Q: What does PBEsol give for In4Ga3As7 (R3m)?
A: The unit cell dimension a is 4.176 Å, the lattice parameter c is 71.84 Å, the theoretical density is 5.478 g cm⁻³, the ⟨d_NN⟩ is 2.524 Å, the min. As–1NN distance is 2.449 Å and the distance from arsenic to the furthest atom in its first coordination sphere is 2.635 Å.

Q: What does LDA give for Zr2Ta3C2N3 (I4mm)?
A: The mean density of states in a window of roughly ±0.2 eV centred on E_F is 0.337 states/eV per atom.

Task: estimate the PBEsol result for Ga3Al2As2Sb3 (Imm2) (+5.4% shear strain between [001] and [010]).
Answer: E_strain 10.17 meV atom⁻¹ and tangential stress 2.280 GPa

Q: What does PBE give for a 2D slab of ScFeCl6?
A: The total magnetic moment per atom is 0.62 μ_B/atom.

Q: What does B3LYP give for spinel Sn3N4 (Fd-3m)?
A: The calculated minimum direct band gap is 2.004 eV.
Experiment gives it a band gap of 1.6 eV (powder, soft X-ray absorption and emission spectroscopy).

Task: estimate the MACE-MPA-0 (machine-learned potential) result for TaTi3Si3Ge (Pmm2) (biaxial ε_∥ = -1.2%, (001) plane).
Answer: E_strain 1.985 meV atom⁻¹ and half-trace of the in-plane stress tensor (compression negative) -1.837 GPa

Task: estimate the GFN1-xTB (tight binding) result for In2Ga3As5 (R3m).
Answer: cell volume per atom 24.9 A^3/atom

Q: What does r2SCAN give for AgCu (P4/mmm) (remark: doubtful: the k-mesh, or the interpolation on it, may be too coarse)?
A: The unit cell dimension a is 2.774 Å and the lattice parameter c is 3.754 Å.

Task: estimate the PBEsol result for Fe2BiAsO6 (R3) ((0001)-plane biaxial strain: +3%, cell clamped out of plane) (remark: doubtful).
Answer: E_strain 17.91 meV atom⁻¹

Q: What does r2SCAN+rVV10 give for a 2D slab of MoSSe (in-plane uniaxial ε = -1.5%, ⊥ shortest lattice translation) (remark: doubtful)?
A: The electron affinity χ is 4.34 eV.

Task: estimate the PBE+D3(BJ) result for cubic SbRb3 (Fm-3m).
Answer: calculated E_g 0.61 eV
When it is measured, the band gap is 1.0 eV (β).

Task: estimate the PBE result for rock-salt RbF (Fm-3m) (-1% biaxial strain in the (110) plane) (remark: without LO-TO splitting).
Answer: ω_max(Γ) 145 cm⁻¹
In the lab, unstrained RbF (Fm-3m) shows a highest zone-centre phonon of 156 cm⁻¹ (far-infrared reflection).

Task: estimate the PET-MAD-S 1.6 (machine-learned potential) result for Sc2InN3 (P-3m1).
Answer: E_form -1.46 eV/atom

Q: What does PBE give for Li8PbO6 (R-3) (+1.6% uniaxial strain along [0001], other dimensions held) (remark: doubtful)?
A: The hole effective mass (harmonic mean over directions) is 1.581 mₑ.

Task: estimate the PBE result for cubic double perovskite Ba2YBiO6 (constrained to the Ba2YNbO6 lattice) (remark: without LO-TO splitting).
Answer: ω_max(Γ) 749 cm⁻¹

Task: estimate the revPBE result for Cd3SiS (P3m1) (on the lattice of Ca3SiS).
Answer: mean density of states in a window of roughly ±0.2 eV centred on E_F 0.273 states/eV per atom

Task: estimate the CHGNet 0.3.0 (machine-learned potential) result for TiNi4Al (F-43m) (biaxial ε_∥ = -1.6%, (001) plane).
Answer: cell volume per atom 12.1 A^3/atom

Task: estimate the PBEsol result for YTaO4 (P-4m2) (at a pressure of 3 GPa).
Answer: cell volume per atom 11.1 A^3/atom
Experimentally, YTaO4 (P2/c) at ambient pressure has a volume of 12.25 Å³/atom (diffraction).

Task: estimate the PBE+D3 result for BaZnAsF (P4/nmm) (remark: doubtful: the gap is so narrow that the bands may be inverted).
Answer: average electron effective mass 0.21 mₑ

Q: What does PBE give for TiHfO4 (F-43m)?
A: The cell volume per atom is 27.4 A^3/atom.

Q: What does MACE-MPA-0 (machine-learned potential) give for LaAlNb2O8 (Cm) (remark: doubtful: it relaxed to a cell whose proportions differ from the given one's by over 8%)?
A: The cell volume per atom is 14.9 A^3/atom.

Task: estimate the PET-MAD-S 1.6 (machine-learned potential) result for Zr6AlSiC4 (P-6m2).
Answer: G_Hill 100.0 GPa, VRH Young's modulus 245.5 GPa, elastic stiffness constant C11 290.3 GPa, elastic stiffness constant C12 89.20 GPa, elastic stiffness constant C13 89.00 GPa and elastic stiffness constant C33 237.8 GPa

Q: What does SevenNet-0 (machine-learned potential) give for Cu2ZnSnO4 (P-3m1) (+2.25% biaxial strain in the (0001) plane)?
A: The E_strain is 5.325 meV atom⁻¹ and the half-trace of the in-plane stress tensor (compression negative) is 2.742 GPa.

Q: What does SevenNet-l3i5 (machine-learned potential) give for NiCo2SiGe (P-6m2)?
A: The cell volume per atom is 12.4 A^3/atom.

Task: estimate the MACE-MPA-0 (machine-learned potential) result for hcp Mn (P63/mmc).
Answer: cell volume per atom 11.0 A^3/atom
Measurements on Mn (I-43m) find a volume of 12.20 Å³/atom (diffraction).

Task: estimate the PBE result for SnZrO3 (P4mm).
Answer: hole effective mass (harmonic mean over directions) 0.513 mₑ

Q: What does PBEsol give for Li2CdSiTe4 (I-4)?
A: The calculated E_g is 1.62 eV.

Task: estimate the rev-vdW-DF2 result for Sn2OH2 (C2/m) (biaxial ε_∥ = -1.5%, (010) plane).
Answer: unit cell dimension a 8.914 Å, length of lattice vector b 7.718 Å, lattice parameter c 4.805 Å, theoretical density 5.151 g cm⁻³, ⟨d_NN⟩ 2.001 Å and min. Sn–1NN distance 1.924 Å

Task: estimate the PBE+D3(BJ) result for rock-salt LiCl (Fm-3m) (biaxial ε_∥ = -1%, (001) plane) (remark: without LO-TO splitting).
Answer: ω_max(Γ) 250 cm⁻¹
As measured, LiCl (Fm-3m) has a highest zone-centre phonon of 201 cm⁻¹ (film, far-infrared transmission).

Task: estimate the PBEsol result for VIrSi2 (Pmc21) (biaxial ε_∥ = -1%, (001) plane).
Answer: cell volume per atom 13.2 A^3/atom

Task: estimate the PET-MAD-S 1.6+D3(BJ) (machine-learned potential) result for AgBiF4 (R-3m).
Answer: E_form -2.10 eV/atom

Task: estimate the EAM (force field) result for W4Ni3 (Fmm2) (remark: doubtful: it relaxed to a cell whose proportions differ from the given one's by over 8%).
Answer: lowest q = 0 optical phonon frequency ν_opt (minus sign if imaginary) 17.37 cm⁻¹